Relaxed structures from a DFT study of Er on Ge's site in GeO2 (P3121)

They can include metastable forms and reference structures, such as a clean host or a free molecule. Learned potentials proposed many of the starting structures, and made any amorphous part.

A periodic cell (ErGe23O48, charge -1), relaxed in r2SCAN with forces of up to 0.14 eV/Å left:
72
Lattice="-4.9875 -8.6387 0 -9.9751 0 0 0 0 -11.3487" pbc="T T T"
Ge -11.03 -2.077 -11.269
O -6.657 -0.22 -11.093
O -4.363 -4.435 -11.018
O -9.222 -4.722 -10.779
O -1.626 -0.472 -10.821
O -8.69 -7.338 -9.965
O -4.133 -7.004 -10.03
O -11.372 -3.21 -9.955
O -6.267 -2.746 -9.979
Ge -7.627 -8.637 -9.461
Ge -5.301 -4.148 -9.54
Er -7.966 -0.008 -9.464
Ge -10.285 -4.486 -9.377
O -6.384 -5.426 -8.962
O -3.697 -1.302 -8.957
O -11.256 -5.884 -8.941
O -9.134 -1.637 -8.879
O -6.615 -8.165 -8.099
O -4.237 -3.913 -8.139
O -9.343 -4.207 -7.9
O -11.65 -8.417 -7.836
Ge -6.045 -6.561 -7.648
Ge -3.604 -2.378 -7.569
Ge -11.017 -6.867 -7.462
Ge -8.732 -2.589 -7.506
O -4.365 -6.851 -7.172
O -7.01 -2.732 -7.081
O -9.31 -6.982 -7.02
O -1.953 -2.646 -7.023
O -6.837 -5.982 -6.168
O -4.492 -1.69 -6.21
O -11.839 -6.022 -6.116
O -9.406 -1.873 -6.022
Ge -6.179 -1.925 -5.754
Ge -13.535 -6.24 -5.714
Ge -8.506 -6.221 -5.657
Ge -11.102 -1.998 -5.601
O -4.208 -4.672 -5.238
O -6.777 -0.381 -5.164
O -1.716 -0.395 -5.181
O -9.164 -4.683 -5.111
O -13.833 -7.332 -4.35
O -8.712 -7.277 -4.25
O -6.273 -2.958 -4.315
O -11.314 -3.066 -4.213
Ge -12.79 -8.638 -3.786
Ge -7.709 -8.636 -3.786
Ge -5.223 -4.279 -3.844
Ge -10.213 -4.357 -3.726
O -6.319 -5.574 -3.355
O -11.26 -5.681 -3.256
O -3.716 -1.363 -3.325
O -8.84 -1.307 -3.219
O -4.172 -3.955 -2.46
O -11.763 -8.256 -2.408
O -6.707 -8.239 -2.389
O -9.196 -3.965 -2.333
Ge -6.111 -6.64 -1.965
Ge -8.544 -2.399 -1.855
Ge -3.51 -2.417 -1.917
Ge -11.166 -6.713 -1.817
O -4.418 -6.774 -1.539
O -6.848 -2.622 -1.454
O -9.479 -6.947 -1.361
O -1.843 -2.658 -1.402
O -4.317 -1.655 -0.556
O -6.94 -5.992 -0.544
O -11.997 -5.905 -0.489
O -9.348 -1.79 -0.394
Ge -3.742 -6.052 -0.057
Ge -6.023 -1.77 -0.115
Ge -8.592 -6.259 -0.002

A periodic cell (ErGe23O48, charge +1), relaxed in r2SCAN with forces of up to 0.38 eV/Å left:
72
Lattice="-4.9875 -8.6387 0 -9.9751 0 0 0 0 -11.3487" pbc="T T T"
Ge -8.479 -6.195 -11.317
Ge -11.035 -2.071 -11.293
O -12.894 -8.388 -10.848
O -9.139 -4.665 -10.785
O -1.452 -0.446 -10.679
O -6.505 -0.168 -10.682
O -5.908 -3.268 -10.362
O -4.218 -6.052 -10.115
O -8.668 -7.321 -9.97
O -11.397 -3.226 -10.009
Ge -5.136 -4.563 -9.484
Ge -2.661 -0.007 -9.467
Ge -10.265 -4.458 -9.423
O -11.234 -5.892 -9.105
O -9.026 -1.7 -8.949
O -3.768 -1.254 -8.95
Er -14.034 -8.289 -8.82
O -6.524 -5.351 -8.738
O -6.466 -8.114 -8.204
O -4.042 -4 -8.225
O -12.188 -8.199 -7.898
O -9.394 -4.214 -7.897
Ge -11.213 -6.816 -7.587
Ge -3.629 -2.401 -7.606
Ge -8.731 -2.615 -7.506
Ge -6.309 -6.504 -7.428
O -4.571 -6.755 -7.069
O -1.956 -2.506 -7.083
O -9.543 -7.057 -7.013
O -7.038 -2.757 -7.017
O -11.946 -5.841 -6.268
O -4.532 -1.765 -6.244
O -9.47 -1.645 -6.178
O -7.12 -6.034 -5.984
Ge -3.594 -6.12 -5.678
Ge -6.195 -1.952 -5.693
Ge -1.176 -1.794 -5.669
Ge -8.848 -6.209 -5.632
O -9.312 -4.562 -5.237
O -4.296 -4.594 -5.168
O -6.7 -0.343 -5.169
O -1.837 -0.213 -5.243
O -13.739 -7.239 -4.335
O -8.941 -7.221 -4.179
O -6.339 -2.935 -4.227
O -11.329 -2.812 -4.232
Ge -12.685 -8.544 -3.785
Ge -7.792 -8.507 -3.794
Ge -10.25 -4.13 -3.808
Ge -5.259 -4.224 -3.723
O -11.231 -5.524 -3.367
O -3.784 -1.263 -3.348
O -6.258 -5.581 -3.223
O -8.798 -1.169 -3.246
O -6.761 -8.207 -2.388
O -11.677 -8.115 -2.382
O -9.167 -3.858 -2.443
O -4.273 -3.829 -2.303
Ge -10.894 -6.58 -2.007
Ge -6.045 -6.685 -1.875
Ge -8.566 -2.292 -1.907
Ge -3.568 -2.255 -1.913
O -4.343 -6.991 -1.504
O -6.868 -2.374 -1.455
O -9.257 -6.829 -1.431
O -1.913 -2.557 -1.411
O -11.786 -5.859 -0.619
O -4.343 -1.476 -0.513
O -6.769 -6.038 -0.393
O -9.378 -1.82 -0.431
Ge -13.244 -6.678 -0.162
Ge -6.008 -1.816 -0.033

A periodic cell (ErGe23O48, charge +3), relaxed in r2SCAN with forces of up to 0.53 eV/Å left:
72
Lattice="-4.9875 -8.6387 0 -9.9751 0 0 0 0 -11.3487" pbc="T T T"
Ge -13.591 -6.377 -11.284
O -6.649 -0.631 -11.325
O -9.248 -4.72 -10.851
O -1.606 -0.445 -10.883
O -4.105 -4.79 -10.777
Er -10.713 -7.975 -10.101
O -6.341 -3.141 -10.071
O -8.55 -7.305 -9.99
O -11.205 -2.982 -9.907
O -13.916 -7.397 -9.714
Ge -5.278 -4.395 -9.495
Ge -2.552 -0.066 -9.466
O -12.968 -8.331 -9.419
Ge -10.254 -4.371 -9.445
O -11.236 -5.831 -9.042
O -6.25 -5.788 -9.033
O -3.954 -1.085 -9.013
O -11.9 -8.182 -8.12
O -4.352 -3.878 -8.093
O -6.662 -8.354 -7.994
O -9.315 -4.274 -7.967
Ge -3.835 -2.269 -7.647
Ge -6.12 -6.734 -7.549
Ge -11.346 -6.605 -7.405
O -2.169 -2.495 -7.135
O -4.477 -6.859 -6.965
O -9.702 -7.049 -6.944
O -7.134 -2.915 -6.815
Ge -8.815 -3.313 -6.617
O -7.112 -5.997 -6.277
O -4.689 -1.521 -6.308
O -12.082 -5.755 -6.087
O -9.652 -1.872 -6.12
Ge -8.705 -6.354 -5.669
Ge -6.27 -1.873 -5.653
Ge -1.394 -1.886 -5.683
Ge -3.784 -6.069 -5.552
O -7.018 -0.301 -5.36
O -9.289 -4.62 -5.283
O -4.453 -4.494 -5.211
O -1.889 -0.285 -5.167
O -11.521 -3.045 -4.336
O -8.846 -7.201 -4.141
O -13.832 -7.14 -4.149
O -6.343 -2.768 -4.132
Ge -12.816 -8.55 -3.834
Ge -10.362 -4.208 -3.75
Ge -7.8 -8.578 -3.694
Ge -5.333 -4.147 -3.71
O -6.273 -5.595 -3.329
O -8.815 -1.249 -3.253
O -11.275 -5.589 -3.166
O -3.774 -1.323 -3.216
O -11.571 -8.288 -2.608
O -9.173 -3.932 -2.52
O -4.154 -3.997 -2.408
O -6.744 -8.203 -2.342
Ge -6 -6.662 -1.963
Ge -8.485 -2.398 -1.954
Ge -11.031 -6.794 -1.906
Ge -3.462 -2.461 -1.893
O -6.852 -2.957 -1.581
O -1.766 -2.701 -1.46
O -4.38 -7.044 -1.358
O -9.468 -7.101 -1.117
O -6.775 -5.905 -0.543
O -9.249 -1.846 -0.454
O -4.283 -1.972 -0.417
O -11.85 -6.49 -0.292
Ge -6.033 -2.222 -0.202
Ge -8.402 -6.158 -0.028
Ge -10.938 -2.017 -0.039

A periodic cell (ErGe23O48, atomic moments summing to 0.8 μB), relaxed in r2SCAN with forces of up to 0.14 eV/Å left:
72
Lattice="-4.9875 -8.6387 0 -9.9751 0 0 0 0 -11.3487" pbc="T T T"
Ge -11.032 -2.075 -11.271
O -6.627 -0.226 -11.079
O -4.364 -4.416 -10.997
O -9.227 -4.729 -10.79
O -1.608 -0.468 -10.812
O -4.145 -7.024 -10.099
O -8.697 -7.344 -9.969
O -6.273 -2.726 -9.97
O -11.364 -3.202 -9.945
Ge -7.627 -8.638 -9.461
Ge -5.31 -4.136 -9.519
Er -8.006 -0.018 -9.476
Ge -10.294 -4.499 -9.398
O -11.267 -5.901 -8.95
O -6.38 -5.432 -8.97
O -3.702 -1.299 -8.955
O -9.154 -1.62 -8.803
O -6.602 -8.167 -8.108
O -4.244 -3.906 -8.126
O -11.63 -8.41 -7.863
O -9.345 -4.227 -7.921
Ge -6.05 -6.561 -7.646
Ge -3.599 -2.371 -7.563
Ge -10.994 -6.836 -7.454
Ge -8.735 -2.635 -7.455
O -4.355 -6.841 -7.197
O -7.006 -2.732 -7.076
O -9.3 -6.989 -7.018
O -1.95 -2.648 -7.021
O -6.833 -5.977 -6.167
O -4.494 -1.68 -6.21
O -11.846 -6.04 -6.116
O -9.416 -1.872 -6.008
Ge -13.55 -6.238 -5.716
Ge -6.169 -1.94 -5.736
Ge -8.497 -6.222 -5.647
Ge -11.119 -1.989 -5.593
O -4.207 -4.667 -5.235
O -6.791 -0.383 -5.184
O -1.723 -0.382 -5.186
O -9.172 -4.679 -5.13
O -13.834 -7.333 -4.354
O -6.273 -2.96 -4.297
O -8.717 -7.271 -4.242
O -11.315 -3.058 -4.204
Ge -12.792 -8.637 -3.785
Ge -7.715 -8.635 -3.787
Ge -5.218 -4.284 -3.834
Ge -10.209 -4.35 -3.733
O -6.319 -5.579 -3.36
O -11.262 -5.675 -3.272
O -3.717 -1.37 -3.336
O -8.841 -1.303 -3.21
O -11.775 -8.253 -2.39
O -6.714 -8.249 -2.385
O -4.175 -3.959 -2.442
O -9.194 -3.967 -2.335
Ge -6.127 -6.647 -1.971
Ge -8.554 -2.401 -1.85
Ge -3.493 -2.418 -1.93
Ge -11.156 -6.697 -1.833
O -4.427 -6.776 -1.546
O -6.85 -2.608 -1.455
O -9.479 -6.955 -1.364
O -1.831 -2.664 -1.403
O -4.297 -1.649 -0.562
O -6.937 -5.99 -0.545
O -11.991 -5.904 -0.492
O -9.332 -1.8 -0.365
Ge -3.742 -6.008 -0.102
Ge -5.99 -1.804 -0.126
Ge -8.588 -6.266 -0.008

A periodic cell (ErGe23O48, charge +2, atomic moments summing to 0.9 μB), relaxed in r2SCAN with forces of up to 1.04 eV/Å left:
72
Lattice="-4.9875 -8.6387 0 -9.9751 0 0 0 0 -11.3487" pbc="T T T"
Ge -10.987 -2.127 -11.321
O -9.299 -4.801 -10.802
O -4.13 -4.727 -10.801
O -1.647 -0.547 -10.84
O -14.246 -7.464 -10.113
O -8.705 -7.427 -10.088
O -6.305 -3.056 -10.042
Er -10.945 -8.075 -9.89
O -11.296 -3.151 -9.895
O -13.276 -8.236 -9.545
Ge -5.292 -4.361 -9.496
Ge -2.627 -0.083 -9.475
Ge -10.301 -4.503 -9.369
O -6.317 -5.718 -9.031
O -3.953 -1.169 -8.995
O -11.205 -5.959 -8.863
O -4.366 -3.906 -8.067
O -6.739 -8.283 -8.017
O -9.218 -4.162 -8.033
O -11.464 -8.46 -7.877
Ge -6.095 -6.698 -7.579
Ge -3.812 -2.31 -7.618
Ge -11.159 -6.892 -7.227
O -4.417 -6.837 -7.093
O -2.132 -2.514 -7.129
O -9.422 -6.897 -6.899
O -7.117 -2.834 -6.835
Ge -8.799 -3.227 -6.65
O -6.903 -5.931 -6.185
O -4.593 -1.581 -6.221
O -9.643 -1.795 -6.13
O -11.982 -5.942 -6.008
Ge -6.238 -1.809 -5.674
Ge -1.385 -1.849 -5.687
Ge -8.517 -6.222 -5.584
Ge -3.732 -6.146 -5.616
O -6.975 -0.269 -5.27
O -4.345 -4.554 -5.221
O -9.21 -4.52 -5.249
O -1.906 -0.255 -5.185
O -13.96 -7.249 -4.251
O -11.489 -2.994 -4.326
O -6.304 -2.77 -4.184
O -8.769 -7.122 -4.102
Ge -12.868 -8.556 -3.788
Ge -5.301 -4.154 -3.783
Ge -7.784 -8.546 -3.687
Ge -10.366 -4.198 -3.745
O -6.347 -5.515 -3.348
O -11.336 -5.549 -3.181
O -8.832 -1.277 -3.197
O -3.763 -1.285 -3.218
O -11.642 -8.231 -2.572
O -9.208 -3.947 -2.478
O -6.677 -8.195 -2.372
O -4.17 -3.964 -2.443
Ge -6.046 -6.6 -2.002
Ge -11.057 -6.74 -1.9
Ge -8.511 -2.425 -1.89
Ge -3.473 -2.442 -1.907
O -4.351 -6.83 -1.562
O -6.872 -2.98 -1.55
O -9.397 -6.978 -1.369
O -1.792 -2.731 -1.449
O -6.811 -5.988 -0.509
O -4.306 -1.929 -0.45
O -9.298 -1.924 -0.388
O -11.86 -6.426 -0.284
Ge -6.052 -2.169 -0.208
Ge -3.652 -6.29 -0.057
Ge -8.477 -6.221 -0.057
O -6.731 -0.606 -0.01

A periodic cell (ErGe23O48, charge +3), relaxed in HSE06:
72
Lattice="-4.9875 -8.6387 0 -9.9751 0 0 0 0 -11.3487" pbc="T T T"
Ge -13.561 -6.345 -11.254
O -6.709 -0.658 -11.297
O -4.175 -4.791 -10.825
O -9.181 -4.736 -10.834
O -1.605 -0.489 -10.84
Er -10.723 -8.008 -10.13
O -8.55 -7.335 -10.067
O -6.322 -3.134 -10.085
O -11.159 -3.029 -9.93
O -13.662 -7.034 -9.545
Ge -10.174 -4.358 -9.462
Ge -5.269 -4.367 -9.513
Ge -2.558 -0.047 -9.48
O -13.011 -8.215 -9.242
O -11.134 -5.812 -9.061
O -6.232 -5.711 -8.979
O -3.932 -1.054 -9.002
O -11.978 -8.104 -8.188
O -4.317 -3.823 -8.166
O -6.686 -8.281 -8.05
O -9.287 -4.219 -7.989
Ge -3.835 -2.247 -7.663
Ge -6.15 -6.7 -7.555
Ge -11.363 -6.534 -7.458
O -2.198 -2.438 -7.121
O -9.794 -7.058 -6.926
O -4.583 -6.929 -6.879
O -7.152 -2.983 -6.705
Ge -8.816 -3.352 -6.594
O -4.746 -1.552 -6.368
O -7.202 -6.026 -6.327
O -12.165 -5.76 -6.181
O -9.671 -1.949 -6.106
Ge -8.75 -6.402 -5.693
Ge -1.391 -1.917 -5.68
Ge -3.802 -6.133 -5.557
Ge -6.25 -1.936 -5.615
O -9.325 -4.677 -5.301
O -7.013 -0.402 -5.317
O -4.454 -4.582 -5.201
O -1.848 -0.344 -5.133
O -11.521 -3.097 -4.38
O -8.803 -7.259 -4.199
O -13.73 -7.169 -4.161
O -6.204 -2.791 -4.104
Ge -12.773 -8.584 -3.822
Ge -10.38 -4.233 -3.778
Ge -7.749 -8.584 -3.696
Ge -5.26 -4.191 -3.702
O -6.172 -5.608 -3.266
O -11.234 -5.618 -3.198
O -3.715 -1.29 -3.186
O -8.785 -1.232 -3.219
O -11.563 -8.27 -2.607
O -9.214 -3.889 -2.579
O -6.716 -8.173 -2.367
O -4.091 -3.967 -2.44
Ge -8.535 -2.4 -1.955
Ge -11.043 -6.786 -1.926
Ge -5.972 -6.676 -1.918
Ge -3.492 -2.434 -1.885
O -6.936 -2.95 -1.548
O -1.834 -2.668 -1.405
O -4.403 -7.064 -1.247
O -9.481 -7.04 -1.166
O -6.809 -5.943 -0.558
O -4.383 -1.966 -0.474
O -9.313 -1.884 -0.483
O -11.857 -6.463 -0.344
Ge -6.101 -2.222 -0.21
Ge -8.417 -6.168 -0.066
Ge -10.965 -2.034 -0.023

A periodic cell (ErGe23O48, charge +2, net moment 1 μB), relaxed in HSE06 with forces of up to 0.14 eV/Å left:
72
Lattice="-4.9875 -8.6387 0 -9.9751 0 0 0 0 -11.3487" pbc="T T T"
Ge -11.022 -2.125 -11.31
O -6.765 -0.639 -11.314
O -9.261 -4.825 -10.762
O -4.119 -4.743 -10.771
O -1.662 -0.578 -10.791
O -14.276 -7.466 -10.221
O -8.69 -7.443 -10.11
O -6.304 -3.099 -10.083
Er -10.963 -8.055 -9.893
O -11.251 -3.169 -9.913
O -13.373 -8.145 -9.579
Ge -5.268 -4.337 -9.499
Ge -2.621 -0.063 -9.461
Ge -10.26 -4.48 -9.371
O -6.265 -5.669 -8.992
O -3.913 -1.14 -8.959
O -11.153 -5.909 -8.853
O -6.731 -8.216 -8.054
O -4.346 -3.841 -8.115
O -9.234 -4.108 -8.024
O -11.456 -8.385 -7.871
Ge -6.084 -6.667 -7.579
Ge -3.806 -2.284 -7.611
Ge -11.124 -6.847 -7.25
O -4.443 -6.848 -7.069
O -2.158 -2.486 -7.098
O -9.421 -6.861 -6.882
O -7.138 -2.874 -6.757
Ge -8.8 -3.252 -6.622
O -6.915 -5.952 -6.203
O -4.631 -1.616 -6.244
O -9.662 -1.863 -6.098
O -11.986 -5.971 -6.04
Ge -1.38 -1.89 -5.671
Ge -8.497 -6.237 -5.594
Ge -3.701 -6.2 -5.632
Ge -6.221 -1.883 -5.631
O -9.198 -4.546 -5.252
O -4.315 -4.639 -5.206
O -6.949 -0.372 -5.216
O -1.879 -0.324 -5.146
O -13.876 -7.286 -4.281
O -11.474 -3.044 -4.348
O -6.207 -2.833 -4.173
O -8.701 -7.142 -4.137
Ge -12.83 -8.586 -3.784
Ge -10.358 -4.214 -3.763
Ge -5.231 -4.21 -3.788
Ge -7.755 -8.56 -3.694
O -6.305 -5.51 -3.334
O -11.273 -5.565 -3.197
O -3.735 -1.253 -3.183
O -8.806 -1.249 -3.16
O -11.652 -8.197 -2.569
O -9.234 -3.9 -2.515
O -4.128 -3.938 -2.471
O -6.685 -8.164 -2.39
Ge -6.082 -6.591 -2.005
Ge -11.072 -6.728 -1.908
Ge -8.558 -2.414 -1.89
Ge -3.513 -2.419 -1.898
O -4.402 -6.76 -1.578
O -6.942 -2.939 -1.531
O -1.868 -2.695 -1.393
O -9.449 -6.947 -1.328
O -6.867 -5.998 -0.545
O -4.394 -1.941 -0.49
O -9.367 -1.936 -0.422
O -11.915 -6.4 -0.34
Ge -6.109 -2.178 -0.208
Ge -3.679 -6.252 -0.107
Ge -8.496 -6.231 -0.051

A periodic cell (ErGe23O48, charge +1), relaxed in HSE06 with forces of up to 0.12 eV/Å left:
72
Lattice="-4.9875 -8.6387 0 -9.9751 0 0 0 0 -11.3487" pbc="T T T"
Ge -8.505 -6.223 -11.337
Ge -11.07 -2.069 -11.281
O -12.946 -8.342 -10.871
O -9.139 -4.722 -10.763
O -6.582 -0.135 -10.764
O -1.469 -0.476 -10.648
O -5.889 -3.208 -10.366
O -4.208 -5.931 -10.173
O -8.629 -7.339 -10.005
O -11.327 -3.218 -10.003
Ge -7.62 -8.616 -9.452
Ge -5.116 -4.492 -9.509
Ge -10.239 -4.457 -9.425
O -11.207 -5.849 -9.052
O -8.934 -1.68 -8.905
O -3.702 -1.199 -8.887
Er -13.968 -8.283 -8.784
O -6.446 -5.318 -8.745
O -4.048 -3.916 -8.272
O -6.445 -8.042 -8.23
O -12.14 -8.138 -7.853
O -9.381 -4.176 -7.927
Ge -11.197 -6.757 -7.552
Ge -3.622 -2.371 -7.596
Ge -6.269 -6.459 -7.457
Ge -8.713 -2.621 -7.496
O -4.564 -6.714 -7.055
O -9.559 -7.021 -6.982
O -7.059 -2.773 -6.973
O -1.99 -2.521 -7.039
O -11.969 -5.813 -6.266
O -4.564 -1.804 -6.261
O -9.492 -1.719 -6.182
O -7.107 -6.055 -6.04
Ge -3.579 -6.126 -5.666
Ge -6.191 -1.99 -5.686
Ge -1.165 -1.866 -5.654
Ge -8.792 -6.254 -5.629
O -9.286 -4.65 -5.206
O -1.801 -0.308 -5.204
O -4.27 -4.64 -5.108
O -6.712 -0.421 -5.149
O -13.693 -7.28 -4.381
O -11.277 -2.893 -4.253
O -8.845 -7.274 -4.22
O -6.292 -2.969 -4.242
Ge -12.68 -8.572 -3.802
Ge -7.749 -8.559 -3.796
Ge -10.217 -4.19 -3.815
Ge -5.242 -4.235 -3.711
O -11.186 -5.545 -3.335
O -3.739 -1.273 -3.324
O -6.222 -5.58 -3.222
O -8.792 -1.148 -3.225
O -9.161 -3.831 -2.482
O -6.75 -8.19 -2.415
O -11.677 -8.116 -2.436
O -4.307 -3.792 -2.298
Ge -10.932 -6.609 -1.997
Ge -6.075 -6.681 -1.897
Ge -8.617 -2.283 -1.921
Ge -3.631 -2.236 -1.887
O -4.406 -6.981 -1.486
O -9.323 -6.833 -1.406
O -6.961 -2.387 -1.414
O -2.023 -2.54 -1.323
O -11.84 -5.907 -0.65
O -4.462 -1.431 -0.567
O -6.835 -6.053 -0.456
O -9.457 -1.831 -0.482
Ge -13.31 -6.641 -0.185
Ge -6.084 -1.8 -0.051

A periodic cell (ErGe23O48, charge -1), relaxed in HSE06:
72
Lattice="-4.9875 -8.6387 0 -9.9751 0 0 0 0 -11.3487" pbc="T T T"
Ge -11.041 -2.094 -11.276
O -6.652 -0.28 -11.109
O -4.356 -4.476 -10.995
O -9.215 -4.781 -10.75
O -1.625 -0.522 -10.788
O -4.107 -7.02 -10.059
O -8.648 -7.374 -10.005
O -11.314 -3.226 -9.979
O -6.229 -2.784 -10.01
Ge -5.271 -4.155 -9.541
Er -7.931 -0.009 -9.464
Ge -2.615 0.001 -9.461
Ge -10.256 -4.48 -9.377
O -11.219 -5.847 -8.911
O -6.327 -5.41 -8.939
O -9.108 -1.621 -8.85
O -3.656 -1.267 -8.916
O -4.23 -3.856 -8.167
O -6.616 -8.113 -8.132
O -9.338 -4.167 -7.922
O -11.646 -8.357 -7.82
Ge -6.056 -6.543 -7.642
Ge -3.619 -2.351 -7.565
Ge -11.029 -6.828 -7.451
Ge -8.743 -2.575 -7.5
O -4.407 -6.814 -7.141
O -9.353 -6.937 -6.987
O -7.051 -2.701 -7.048
O -2.006 -2.626 -6.986
O -6.879 -5.996 -6.196
O -4.538 -1.709 -6.237
O -11.882 -6.022 -6.133
O -9.454 -1.908 -6.041
Ge -13.547 -6.252 -5.711
Ge -8.512 -6.234 -5.651
Ge -6.188 -1.947 -5.742
Ge -11.118 -2.018 -5.601
O -4.21 -4.719 -5.197
O -1.704 -0.439 -5.151
O -9.163 -4.727 -5.085
O -6.781 -0.439 -5.13
O -13.792 -7.359 -4.381
O -8.661 -7.305 -4.281
O -6.234 -2.99 -4.34
O -11.283 -3.085 -4.237
Ge -12.772 -8.638 -3.785
Ge -7.675 -8.636 -3.787
Ge -5.208 -4.286 -3.836
Ge -10.197 -4.351 -3.733
O -6.288 -5.554 -3.331
O -3.665 -1.335 -3.295
O -11.22 -5.649 -3.23
O -8.801 -1.279 -3.188
O -4.173 -3.91 -2.485
O -11.768 -8.198 -2.442
O -6.695 -8.195 -2.419
O -9.199 -3.917 -2.373
Ge -6.128 -6.62 -1.966
Ge -8.556 -2.386 -1.858
Ge -3.516 -2.404 -1.923
Ge -11.175 -6.691 -1.828
O -4.465 -6.739 -1.519
O -6.891 -2.621 -1.438
O -1.885 -2.643 -1.374
O -9.524 -6.928 -1.334
O -6.993 -6.012 -0.582
O -4.359 -1.701 -0.588
O -12.038 -5.936 -0.522
O -9.389 -1.825 -0.425
Ge -3.753 -6.066 -0.063
Ge -6.035 -1.81 -0.126
Ge -8.608 -6.287 -0.006

A periodic cell (ErGe23O48, net moment 1 μB), relaxed in HSE06:
72
Lattice="-4.9875 -8.6387 0 -9.9751 0 0 0 0 -11.3487" pbc="T T T"
Ge -11.039 -2.067 -11.297
O -4.346 -4.453 -10.989
O -6.593 -0.276 -11.046
O -9.191 -4.766 -10.773
O -1.606 -0.503 -10.774
O -4.136 -7.006 -10.103
O -8.659 -7.365 -9.996
O -11.308 -3.205 -10.002
O -6.215 -2.778 -9.993
Er -8.121 -0.1 -9.647
Ge -5.265 -4.159 -9.53
Ge -2.629 0.001 -9.461
Ge -10.232 -4.44 -9.42
O -11.216 -5.824 -8.958
O -6.332 -5.411 -8.942
O -3.677 -1.256 -8.901
O -9.15 -1.666 -8.786
O -4.221 -3.867 -8.158
O -6.621 -8.121 -8.135
O -11.618 -8.293 -7.931
O -9.367 -4.209 -7.916
Ge -6.07 -6.549 -7.653
Ge -3.619 -2.357 -7.558
Ge -10.987 -6.656 -7.455
Ge -8.757 -2.629 -7.448
O -4.411 -6.824 -7.154
O -9.369 -6.953 -6.962
O -7.052 -2.711 -7.046
O -2.009 -2.639 -6.975
O -6.882 -6.001 -6.2
O -4.555 -1.707 -6.243
O -11.926 -6.07 -6.134
O -9.456 -1.942 -6.003
Ge -3.635 -6.25 -5.702
Ge -6.187 -1.987 -5.72
Ge -8.499 -6.238 -5.62
Ge -11.131 -2.021 -5.586
O -4.228 -4.707 -5.189
O -6.839 -0.447 -5.218
O -1.71 -0.436 -5.156
O -9.176 -4.732 -5.088
O -13.804 -7.361 -4.379
O -8.667 -7.316 -4.269
O -6.242 -2.986 -4.299
O -11.292 -3.085 -4.22
Ge -12.763 -8.635 -3.808
Ge -5.211 -4.288 -3.805
Ge -2.686 -0.008 -3.781
Ge -10.184 -4.328 -3.714
O -6.293 -5.565 -3.334
O -3.671 -1.348 -3.307
O -11.203 -5.638 -3.236
O -8.783 -1.27 -3.184
O -11.746 -8.199 -2.471
O -4.17 -3.914 -2.461
O -6.696 -8.211 -2.412
O -9.183 -3.888 -2.356
Ge -6.131 -6.634 -1.968
Ge -3.499 -2.402 -1.93
Ge -11.162 -6.688 -1.844
Ge -8.531 -2.359 -1.844
O -4.461 -6.733 -1.539
O -6.868 -2.586 -1.416
O -1.856 -2.625 -1.398
O -9.519 -6.933 -1.334
O -6.982 -6.022 -0.578
O -4.317 -1.691 -0.578
O -12.033 -5.944 -0.532
O -9.362 -1.774 -0.396
Ge -3.754 -6.032 -0.097
Ge -5.983 -1.813 -0.105
Ge -8.598 -6.291 -0.011

A periodic cell (ErGe23O48, charge +3), relaxed in DD-RSH-CAM with forces of up to 0.51 eV/Å left:
72
Lattice="-4.9875 -8.6387 0 -9.9751 0 0 0 0 -11.3487" pbc="T T T"
O -6.672 -0.684 -11.288
Ge -13.59 -6.35 -11.24
O -9.126 -4.785 -10.758
O -4.185 -4.819 -10.799
O -1.595 -0.548 -10.792
Er -10.701 -7.969 -10.203
O -6.314 -3.187 -10.16
O -8.505 -7.378 -10.082
O -11.098 -3.067 -9.962
O -13.645 -7.038 -9.56
Ge -5.27 -4.364 -9.524
Ge -2.542 -0.071 -9.468
Ge -10.141 -4.368 -9.447
O -12.89 -8.164 -9.309
O -11.098 -5.802 -9.068
O -6.206 -5.689 -8.961
O -3.886 -1.063 -8.979
O -12.011 -8.054 -8.219
O -4.347 -3.774 -8.208
O -6.685 -8.243 -8.075
O -9.335 -4.202 -7.956
Ge -3.852 -2.241 -7.663
Ge -6.177 -6.683 -7.564
Ge -11.375 -6.52 -7.501
O -2.255 -2.43 -7.073
O -9.851 -7.033 -6.905
O -4.65 -6.894 -6.854
Ge -8.849 -3.393 -6.555
O -7.211 -3.005 -6.618
O -7.277 -6.045 -6.388
O -4.814 -1.591 -6.414
O -12.211 -5.778 -6.255
O -9.725 -2.026 -6.073
Ge -8.785 -6.409 -5.709
Ge -1.422 -1.957 -5.658
Ge -3.801 -6.142 -5.58
Ge -6.265 -1.965 -5.602
O -9.351 -4.703 -5.294
O -6.995 -0.448 -5.273
O -4.424 -4.614 -5.179
O -1.857 -0.405 -5.101
O -11.518 -3.138 -4.384
O -8.768 -7.278 -4.246
O -13.668 -7.172 -4.212
O -6.131 -2.808 -4.117
Ge -12.743 -8.567 -3.821
Ge -10.371 -4.235 -3.778
Ge -7.738 -8.577 -3.704
Ge -5.206 -4.189 -3.706
O -6.104 -5.574 -3.234
O -8.741 -1.175 -3.182
O -11.165 -5.597 -3.137
O -3.675 -1.252 -3.135
O -9.197 -3.811 -2.65
O -11.567 -8.207 -2.615
O -4.054 -3.919 -2.469
O -6.727 -8.108 -2.407
Ge -8.53 -2.37 -1.97
Ge -11.063 -6.765 -1.893
Ge -5.976 -6.655 -1.921
Ge -3.48 -2.417 -1.88
O -6.95 -2.898 -1.564
O -1.853 -2.641 -1.372
O -4.444 -7.03 -1.219
O -9.559 -7.015 -1.052
O -6.848 -5.961 -0.594
O -4.404 -1.995 -0.504
O -9.338 -1.913 -0.522
O -11.917 -6.478 -0.356
Ge -6.099 -2.235 -0.23
Ge -8.403 -6.194 -0.028
Ge -10.955 -2.053 -0.016
